First-principles data

CeCuGe (space group P6₃/mmc, No. 194), +1.6% biaxial strain in the (0001) plane | r²SCAN (remark: doubtful: the run may have ended in a false, metastable or unconverged electronic or spin state) | magnetic moment: 0.33 Bohr magnetons per atom; vs experiment: unstrained CeCuGe (P63/mmc): saturation moment per atom = 0.4 μB (powder, 4.2 K, magnetization to 35 T extrapolated to zero field)
BaCu2GeS4 (space group P3121), at 2 GPa | r²SCAN | lattice parameter along the a axis: 6.164 angstrom | unit-cell parameter c: 15.32 angstrom | D_calc: 4.598 g cm⁻³ | mean distance to the closest neighbouring atom: 2.356 angstrom | shortest Ba–neighbor distance in the first coordination shell: 3.124 angstrom | d_max from Ba to its first coordination shell: 3.955 angstrom; vs experiment: BaCu2GeS4 (P3121) at ambient pressure: a = 6.209 Å (single crystal, 296 K, single-crystal X-ray diffraction); BaCu2GeS4 (trigonal) at ambient pressure: density = 4.32 g/cm³ (experimental density)
Cd₃Zn₅S₈ (space group P3m1, No. 156) | PET-OMat-S (machine-learned potential) | G_VRH: 25.34 GPa | Hill-averaged Young's modulus: 66.76 GPa | single-crystal elastic constant C11: 94.01 GPa | single-crystal elastic constant C12: 45.54 GPa | single-crystal elastic constant C13: 37.89 GPa | single-crystal elastic constant C33: 118.9 GPa
zircon LuVO₄, +2.4% biaxial strain in the (001) plane | PBEsol | wavenumber of the lowest-lying optical phonon at the Brillouin zone centre (negative if imaginary): 100.4 1/cm
HfTiAl₂ (space group P4/mmm, No. 123), +3% shear strain between [001] and [110] | PET-MAD-S 1.6 (machine-learned potential) | wavenumber of the lowest-lying optical phonon at the Brillouin zone centre (negative if imaginary): 201.8 1/cm
Ba2IrO4 (space group I4/mmm), -1% uniaxial strain along [110] | MACE-MPA-0 (machine-learned potential) | mean atomic volume: 15.9 Å³ per atom
Zn₆S₃Se₂Te (space group P3m1, No. 156), +1.5% biaxial strain in the (0001) plane | HSE06 | mean atomic volume: 22.9 Å³ per atom
BeHgGeS₄ (space group I4̄, No. 82) | LDA | average electron effective mass: 0.19 m_0